rev-vdW-DF2 gives NiPS3 in C2/m, monoclinic a formation energy of -0.4 eV/atom. DFT (LDA) predicts that ordered Sn0.25Si0.25Ge0.5 in Pmm2, orthorhombic has a formation energy of 0.1 eV/atom. DFT (r2SCAN) gives SnTiPb2O6 in P4/mmm, tetragonal a formation energy of -2.0 eV/atom. MACE-MPA-0 (machine-learned potential) predicts that IrRhPd2 in C2/m has a formation energy of 0.1 eV/atom. MACE-MPA-0 (machine-learned potential) predicts that Ga2SrBaAs2 in Pm, monoclinic has a formation energy of -0.7 eV/atom. PBE+D3(BJ) predicts that PtSnS4 in P3m1, trigonal has a formation energy of -0.5 eV/atom. DFT-PBEsol predicts that Zr2BaSrO6 in P4/mmm, tetragonal has a formation energy of -3.4 eV/atom. DFT-PBE predicts that a sheet of MnSiS3 (remark: doubtful: it includes the strain energy of another functional's geometry) has a formation energy of -0.4 eV/atom. When PtSi (Pnma) is measured, the formation enthalpy is -120 kJ/mol (298.15 K). MS2 gives MnP-type PtSi (remark: doubtful: it includes the strain energy of another functional's geometry) a formation energy of -0.5 eV/atom. DFT-PBE gives O3-type CrNaS2 a formation energy of -1.0 eV/atom. WC predicts that Sn2CuCo in Pnnm, orthorhombic has a formation energy of 0.0 eV/atom. PBE+U predicts that Gd6Rh7Ga8Sn8 in Fm-3m has a formation energy of -0.6 eV/atom. DFT (LDA) predicts that AlGaAg2O4 in Pc, monoclinic (remark: doubtful: it includes the strain energy of another functional's geometry) has a formation energy of -1.7 eV/atom. Experimentally, AlPt3 (P4/mbm) has a formation enthalpy of -280 kJ/mol (quoted from the de Boer 1988 and Pretorius 1991 compilations). DFT (LDA) predicts that cubic AlPt3 has a formation energy of -0.7 eV/atom. MACE-MPA-0 (machine-learned potential) predicts that L12-ordered PtFe3 has a formation energy of -0.1 eV/atom. AM05 gives LaLuAl2O6 in R32 (remark: doubtful: it includes the strain energy of another functional's geometry) a formation energy of -3.3 eV/atom.